Relaxed structures from a DFT study of Pd on Zn's site in ZnS (F-43m)

They can include metastable forms and reference structures, such as a clean host or a free molecule. Learned potentials proposed many of the starting structures, and made any amorphous part.

A periodic cell (PdS27Zn26, charge +2, net moment 2 μB), relaxed in DD-RSH-CAM:
54
Lattice="-8.0852 0 8.0852 0 8.0852 8.0852 -8.0852 8.0852 0" pbc="T T T"
Zn -2.71 2.723 0.04
Zn -5.355 5.364 0.039
Zn -2.721 0.047 2.721
Zn -5.387 2.706 2.698
Zn -0.04 2.727 2.714
Zn -8.047 5.364 2.731
Zn -2.702 5.402 2.701
Zn -5.372 8.077 2.713
S -4.042 4.04 4.043
S -6.738 6.743 4.045
S -9.429 9.427 4.049
Zn -5.365 0.048 5.364
Zn -8.046 2.723 5.375
Zn -2.698 2.705 5.387
Zn -10.769 5.402 5.402
Zn -5.385 5.403 5.382
Zn -0.04 5.366 5.355
Zn -8.083 8.094 5.401
Zn -2.709 8.076 5.377
Zn -5.395 10.779 5.396
S -6.74 4.056 6.739
S -9.432 6.741 6.738
S -4.046 6.742 6.737
S -12.12 9.428 6.74
S -6.737 9.43 6.738
S -9.429 12.117 6.741
Zn -5.372 2.727 8.043
Zn -2.73 5.366 8.044
Zn -8.085 5.418 8.085
Zn -10.77 8.094 8.087
Zn -5.401 8.094 8.083
Zn -8.085 10.775 8.085
Pd -8.078 16.118 8.091
S -9.43 4.055 9.431
S -12.125 6.743 9.433
S -6.737 6.74 9.433
S -14.834 9.433 9.421
S -9.433 9.43 9.433
S -4.049 9.427 9.431
S -12.132 12.12 9.441
S -6.741 12.117 9.43
S -9.449 14.794 9.449
Zn -5.401 5.404 10.769
Zn -8.087 8.094 10.769
Zn -10.774 10.78 10.776
S -9.433 6.743 12.124
S -12.125 9.438 12.13
S -6.74 9.427 12.121
S -14.813 12.12 12.124
S -9.44 12.118 12.135
S -12.127 14.809 12.129
S -9.414 9.425 14.843
S -12.121 12.118 14.816
S -14.805 14.793 14.807

A periodic cell (PdS27Zn26, net moment 2 μB), relaxed in DD-RSH-CAM:
54
Lattice="-8.0852 0 8.0852 0 8.0852 8.0852 -8.0852 8.0852 0" pbc="T T T"
Zn -2.688 0.014 2.688
Zn -2.673 5.335 2.676
Zn -8.079 5.42 2.676
Zn -8.052 10.772 2.723
Zn -5.319 8.017 2.767
S -4.041 4.024 4.044
S -6.729 6.706 4.072
S -9.424 9.426 4.051
Zn -2.765 8.022 5.319
Zn -5.398 0.014 5.397
Zn -5.408 5.336 5.413
Zn -10.781 5.402 5.389
Zn -8.079 8.081 5.396
Zn -10.774 10.779 5.396
Zn -5.396 10.79 5.396
S -9.425 6.729 6.746
S -4.066 6.709 6.733
S -12.12 9.426 6.746
S -6.738 9.432 6.742
S -9.43 12.131 6.74
S -6.754 3.98 6.756
Pd -8.087 0.226 8.084
Zn -13.495 5.421 8.091
Zn -8.085 5.37 8.085
Zn -2.673 5.421 8.081
Zn -10.775 8.081 8.091
Zn -5.394 8.081 8.081
Zn -13.45 10.77 8.119
Zn -8.084 10.788 8.086
S -9.414 3.979 9.416
S -12.099 6.706 9.441
S -6.745 6.729 9.425
S -9.43 9.432 9.431
S -4.047 9.428 9.425
S -6.737 12.131 9.434
S -12.107 12.155 9.435
S -9.395 14.873 9.401
S -14.688 9.418 9.57
Zn -5.389 5.403 10.78
Zn -8.09 8.082 10.775
Zn -10.775 10.79 10.774
Zn -5.393 10.779 10.775
S -9.438 6.708 12.103
S -6.744 9.428 12.122
S -12.129 9.458 12.126
S -14.819 12.156 12.149
S -9.436 12.157 12.105
S -12.128 14.837 12.128
Zn -8.119 10.777 13.445
Zn -8.09 5.421 13.496
S -9.573 9.433 14.68
S -12.151 12.157 14.82
S -14.856 14.873 14.859
Zn -10.809 10.776 16.135

A periodic cell (PdS27Zn26, charge -1, net moment 1 μB), relaxed in DD-RSH-CAM:
54
Lattice="-8.0852 0 8.0852 0 8.0852 8.0852 -8.0852 8.0852 0" pbc="T T T"
Zn -2.7 5.395 2.695
S -4.043 4.028 4.044
S -6.73 6.728 4.041
S -9.431 9.422 4.03
Zn -5.385 5.396 5.391
Zn -8.082 8.085 5.378
Zn -10.791 10.75 5.386
Zn -8.087 13.478 5.406
S -6.729 4.047 6.734
S -9.436 6.736 6.738
S -4.03 6.73 6.735
S -12.149 9.421 6.741
S -6.729 9.43 6.731
S -9.445 12.097 6.727
Pd -8.088 0.052 8.082
Zn -8.084 5.387 8.085
Zn -10.797 8.086 8.089
Zn -5.374 8.085 8.082
Zn -13.482 10.79 8.111
Zn -8.084 10.783 8.085
Zn -10.756 13.482 8.089
Zn -5.413 13.482 8.081
S -9.438 4.049 9.438
S -12.137 6.728 9.436
S -6.733 6.737 9.436
S -9.439 9.431 9.439
S -4.02 9.419 9.431
S -12.119 12.143 9.427
S -6.724 12.098 9.445
S -9.414 14.765 9.427
S -14.748 9.515 9.519
Zn -10.733 16.131 10.738
Zn -13.482 8.107 10.776
Zn -8.088 8.086 10.793
Zn -16.153 10.794 10.78
Zn -10.791 10.797 10.791
Zn -5.38 10.75 10.785
Zn -13.463 13.479 10.792
Zn -8.081 13.479 10.765
S -9.437 6.727 12.131
S -12.128 9.432 12.129
S -6.736 9.421 12.143
S -14.828 12.142 12.135
S -9.427 12.143 12.12
S -12.126 14.851 12.127
Zn -10.771 8.108 13.479
Zn -13.464 10.798 13.466
Zn -8.102 10.795 13.474
Zn -10.792 13.48 13.463
Zn -13.52 16.129 13.518
S -9.508 9.518 14.737
S -12.133 12.143 14.831
S -14.839 14.764 14.83
Zn -10.773 10.791 16.147

A periodic cell (PdS27Zn26, charge -2), relaxed in DD-RSH-CAM with forces of up to 0.12 eV/Å left:
54
Lattice="-8.0852 0 8.0852 0 8.0852 8.0852 -8.0852 8.0852 0" pbc="T T T"
Zn -5.397 8.093 2.695
S -4.038 4.044 4.037
S -6.743 6.715 4.036
S -9.451 9.428 4.042
Zn -5.395 5.4 5.392
Zn -8.084 8.086 5.367
Zn -2.703 8.089 5.393
Zn -10.773 10.785 5.398
Zn -8.071 2.614 5.47
S -6.727 4.056 6.735
S -9.436 6.731 6.733
S -4.038 6.712 6.745
S -12.118 9.426 6.721
S -6.737 9.431 6.736
S -9.438 12.138 6.74
Pd -7.731 0.528 7.703
Zn -5.459 2.623 8.084
Zn -8.083 5.381 8.085
Zn -10.795 8.088 8.083
Zn -5.369 8.088 8.082
Zn -8.085 10.804 8.085
Zn -2.701 10.768 8.072
Zn -10.723 13.53 8.162
S -9.434 4.034 9.434
S -12.129 6.726 9.433
S -6.729 6.731 9.437
S -9.434 9.431 9.435
S -12.128 12.115 9.397
S -6.741 12.141 9.439
S -9.347 14.894 9.35
S -4.043 9.425 9.456
S -14.75 9.488 9.559
Zn -8.165 13.527 10.728
Zn -10.712 16.104 10.713
Zn -10.769 5.396 10.769
Zn -8.083 8.087 10.794
Zn -16.154 10.765 10.777
Zn -10.793 10.81 10.799
Zn -5.401 10.786 10.771
Zn -13.445 13.455 10.786
S -9.432 6.726 12.13
S -12.132 9.425 12.128
S -6.716 9.422 12.117
S -14.835 12.135 12.131
S -9.39 12.109 12.138
S -12.111 14.841 12.113
Zn -10.784 13.453 13.444
Zn -13.463 10.799 13.462
Zn -16.139 13.505 13.506
Zn -13.519 16.136 13.52
S -9.578 9.499 14.74
S -12.132 12.137 14.834
S -14.807 14.781 14.806
Zn -13.508 13.506 16.138

A periodic cell (PdS27Zn26, charge +1, net moment 1 μB), relaxed in DD-RSH-CAM:
54
Lattice="-8.0852 0 8.0852 0 8.0852 8.0852 -8.0852 8.0852 0" pbc="T T T"
Zn -2.727 2.707 0.019
Zn -5.381 5.404 0.03
Zn -2.718 0.054 2.728
Zn -2.688 5.348 2.687
Zn -8.056 5.394 2.718
Zn -8.093 10.784 2.726
Zn -5.331 8.025 2.757
S -4.037 4.02 4.045
S -6.729 6.723 4.071
S -9.423 9.431 4.064
Zn -8.059 2.715 5.349
Zn -2.763 8.024 5.323
Zn -5.362 0.066 5.362
Zn -10.772 5.409 5.398
Zn -5.392 5.35 5.399
Zn -0.029 5.393 5.37
Zn -8.079 8.081 5.408
Zn -10.763 10.797 5.405
Zn -5.401 10.781 5.405
S -9.425 6.731 6.747
S -4.057 6.719 6.732
S -12.105 9.433 6.744
S -6.737 9.43 6.743
S -6.745 4.011 6.752
S -9.416 12.149 6.753
Pd -8.099 0.064 8.073
Zn -8.085 5.387 8.086
Zn -2.708 5.392 8.067
Zn -10.764 8.082 8.091
Zn -5.398 8.081 8.077
Zn -13.449 10.781 8.076
Zn -8.087 10.774 8.084
S -9.419 4.006 9.423
S -12.103 6.724 9.441
S -6.742 6.737 9.422
S -9.428 9.43 9.434
S -4.056 9.43 9.429
S -12.13 12.134 9.444
S -6.754 12.146 9.417
S -9.43 14.856 9.441
S -14.767 9.387 9.489
Zn -5.399 5.412 10.773
Zn -8.091 8.078 10.766
Zn -10.769 10.784 10.766
Zn -5.398 10.802 10.764
S -9.444 6.723 12.107
S -6.74 9.435 12.101
S -12.129 9.463 12.126
S -14.808 12.135 12.135
S -9.442 12.136 12.124
S -12.131 14.828 12.134
S -9.489 9.408 14.745
S -12.135 12.142 14.819
S -14.839 14.882 14.822

A periodic cell (PdS27Zn26, charge +1, net moment 3 μB), relaxed in DD-RSH-CAM with forces of up to 0.11 eV/Å left:
54
Lattice="-8.0852 0 8.0852 0 8.0852 8.0852 -8.0852 8.0852 0" pbc="T T T"
Zn -2.714 2.717 0.027
Zn -5.36 5.371 0.024
Zn -2.72 0.06 2.719
Zn -5.397 2.706 2.691
Zn -0.03 2.717 2.713
Zn -8.062 5.371 2.726
Zn -2.702 5.391 2.703
Zn -5.369 8.062 2.716
S -4.037 4.027 4.043
S -6.741 6.739 4.047
S -9.42 9.43 4.056
Zn -5.366 0.06 5.363
Zn -8.059 2.718 5.373
Zn -10.773 5.407 5.399
Zn -5.381 5.386 5.38
Zn -0.026 5.371 5.358
Zn -8.081 8.083 5.409
Zn -2.717 8.064 5.371
Zn -10.773 10.786 5.397
Zn -5.397 10.777 5.399
S -6.727 4.048 6.73
S -9.424 6.729 6.747
S -4.047 6.736 6.74
S -12.117 9.43 6.749
S -6.739 9.434 6.745
S -9.427 12.136 6.743
Zn -5.372 2.717 8.056
Zn -8.083 5.385 8.086
Zn -2.725 5.371 8.06
Zn -10.763 8.084 8.088
Zn -5.402 8.084 8.083
Zn -8.084 10.782 8.085
Pd -8.083 16.135 8.087
S -9.442 4.048 9.441
S -12.124 6.74 9.429
S -6.74 6.731 9.426
S -14.828 9.439 9.428
S -9.428 9.435 9.43
S -4.055 9.436 9.425
S -12.136 12.124 9.443
S -6.741 12.136 9.429
S -9.459 14.807 9.458
Zn -5.399 5.407 10.774
Zn -8.087 8.083 10.763
Zn -10.773 10.777 10.774
S -9.429 6.742 12.126
S -12.128 9.446 12.128
S -6.75 9.433 12.117
S -14.814 12.121 12.12
S -9.444 12.123 12.137
S -12.126 14.831 12.127
S -9.424 9.434 14.833
S -12.118 12.123 14.814
S -14.792 14.801 14.794
